YMoN3 (Ama2) was studied in WC, where its formation energy equals -1.26 eV per atom. Within DFT-PBEsol, orthorhombic Mg2ZnAl (Amm2, No. 38) is found to have a formation energy of -0.03 eV per atom. Within rVV10, monoclinic AgSbS16F6 (C2/c, No. 15) (at a pressure of 2 GPa) is found to have a lowest optical phonon at the zone centre (negative if imaginary) of 27.30 cm⁻¹. Within DFT (LDA), orthorhombic KNbS3 (Amm2, No. 38) is found to have a volume of 22.0 Å³ per atom. hexagonal Mg2ZnBN3 (P6_3/mmc, No. 194) (-2.25% equibiaxial strain in (0001), other strain components zero) was studied in DFT-r2SCAN, where its hole mass (harmonic mean over directions) equals 0.478 m_e, its energy relative to the unstrained cell equals 12.34 meV/atom and its mean in-plane stress, positive in tension equals -7.417 GPa. Within PET-OMat-S (machine-learned potential), rhombohedral magnesium manganite (R3m, No. 160) (remark: not the ground state) is found to have a volume of 11.2 Å³ per atom. Measurements on MgMn2O4 (I41/amd) find a volume of 10.88 Å³/atom (diffraction). orthorhombic Pt5Al3 (Cmmm, No. 65) was studied in HSE12s+SOC, where its theoretical band gap equals 0.00 eV. Within WC, LuScP2 (R-3m) is found to have a density of states within about 0.2 eV of the Fermi level of 0.128 states/eV per atom. triclinic C6H14F2N2O10Sn2 (P-1, No. 2) (at a pressure of 1 GPa) was studied in r²SCAN+rVV10 (remark: doubtful), where its hole mass (harmonic mean over directions) equals 2.233 m_e. Within DFT-PBEsol, Hg3ZnS4 (Amm2) (Ima2 order) is found to have a formation energy of -0.32 eV per atom. perovskite KNiF3 (Pm-3m) (+1.5% biaxial strain in the (001) plane) was studied in DFT-r2SCAN, where its mean electron effective mass equals 2.44 electron masses. Within r²SCAN+D3(BJ), Nb4Se3S5 (Cm) (Cm order with 58% unlike pairs) is found to have a lattice constant a of 11.81 Å, a lattice constant b of 6.824 Å, a lattice constant c of 6.064 Å, a density of 5.222 g/cm³, a mean distance to the nearest neighbour of 2.502 Å and a β of the conventional cell of 90.71 °. orthorhombic Mn3Ni5 (Cmmm, No. 65) was studied in SOGGA, where its density of states within about 0.2 eV of the Fermi level equals 0.851 states/eV per atom, its spin polarisation near the Fermi level equals 18.93 % and its largest spin moment on one atom equals 3.287 μB. Within DFT-PBEsol, triclinic KPH (P1, No. 1) (under uniaxial strain of +3% in the [100] direction, other dimensions fixed) is found to have a mean distance to the nearest neighbour of 1.865 Å, a shortest distance from K to its first shell of neighbours of 2.668 Å and a longest distance from K to its first shell of neighbours of 2.726 Å. trigonal InAl3NAs3 (P3m1, No. 156) was studied in MS-B86bl, where its volume equals 21.3 Å³ per atom. MnRu3Ge4 (R3) was studied in DFT-PBEsol, where its volume equals 13.8 Å³ per atom. monoclinic BaSr2ZnTe4 (P2/m, No. 10) was studied in MACE-MPA-0 (machine-learned potential), where its formation energy equals -1.25 eV per atom. Within BEEF-vdW, monoclinic ordered NiSe1.5S0.5 (C2/m, No. 12) (C2/m configuration, 29% heteroatomic pairs) (remark: doubtful: it includes the strain energy of another functional's geometry) is found to have a formation energy of -0.21 eV per atom. orthorhombic silver indium telluride (Pca2_1, No. 29) was studied in SevenNet-l3i5 (machine-learned potential), where its transverse speed of sound in a polycrystal equals 1.295 km/s and its elastic Debye temperature equals 132.8 K. When AgInTe2 (I-42d) is measured, the Debye temperature is 155.9 K (extrapolated to 0 K). When AgInTe2 (diamond-like, I-42d) is measured, the transverse speed of sound is 1.516 km/s (ceramic, ultrasonic resonance interference). Within DFT-r2SCAN, monoclinic W2Ru3Ni (Cm, No. 8) ((100) in-plane biaxial strain of +1.2%) is found to have a density of states within about 0.2 eV of the Fermi level of 1.030 states/eV per atom, an energy relative to the unstrained cell of 5.284 meV/atom and a mean in-plane stress, positive in tension of 4.983 GPa. Within MACE-MPA-0 (machine-learned potential), Cu2TlAlSe4 (C2) is found to have a volume of 24.3 Å³ per atom. tetragonal Ti3Pt4Bi4 (I-42m, No. 121) was studied in DFT-HSE06, where its formation energy equals -0.67 eV per atom. Within DFT-PBEsol, orthorhombic thallium gallium telluride (Ama2, No. 40) (lattice parameters set to CsGaTe2 values) is found to have a mean electron effective mass of 0.51 electron masses. Within MACE-MPA-0 (machine-learned potential), monoclinic Cd2Sn2SiO8 (C2/m, No. 12) (remark: without LO-TO splitting) is found to have a highest zone-center phonon frequency of 805 cm⁻¹. Within DFT-HSE06, orthorhombic BeCu2GeS4 (Ama2, No. 40) is found to have a median energy of the optical transitions of 6.968 eV and an energy relative to the I-4 order of 38.34 meV/atom. orthorhombic TaBi2 (Pnma, No. 62) was studied in DFT-r2SCAN, where its density equals 13.37 g/cm³, its mean distance to the nearest neighbour equals 2.993 Å, its lattice constant a equals 8.024 Å, its lattice constant b equals 3.861 Å, its lattice constant c equals 9.605 Å and its mean distance from the Ta site to its 9 nearest neighbours equals 3.087 Å. Within DFT-r2SCAN, monoclinic Pb2SnZnS4 (Pm, No. 6) is found to have a median energy of the optical transitions of 4.640 eV. orthorhombic SrCa3Ti4O12 (Amm2, No. 38) was studied in DFT-PBEsol, where its hole mass (harmonic mean over directions) equals 1.584 m_e. rhombohedral In2RuAlO6 (R-3, No. 148) was studied in WC, where its net magnetic moment equals 0.10 μB per atom. NaBiZr2O6 (C2/m) was studied in DFT-PBEsol, where its volume equals 16.5 Å³ per atom. Within DFT-HSE06, trigonal Yb2H3Br (P-3m1, No. 164) (remark: 4f levels left out) is found to have a theoretical smallest direct gap of 3.061 eV. tetragonal cerium fluorosulfide (P4/nmm, No. 129) ((001) in-plane biaxial strain of +1.5%) was studied in DFT-r2SCAN (remark: doubtful: the average over energy may be far from the value at the Fermi level itself, and can even change the other way), where its density of states within about 0.2 eV of the Fermi level equals 1.616 states/eV per atom.